- cubic Li3Bi [Fm-3m], +1.2% biaxial strain in the (001) plane: PBE+D3(BJ) E_strain 0.566 meV/atom, half-trace of the in-plane stress tensor (compression negative) 0.575 GPa
- ZnO [F-43m, #216]: DFT (PBEsol) V/N 11.7 A^3/atom; vs experiment: ZnO (P63mc): volume = 11.90 Å³/atom (298 K, diffraction)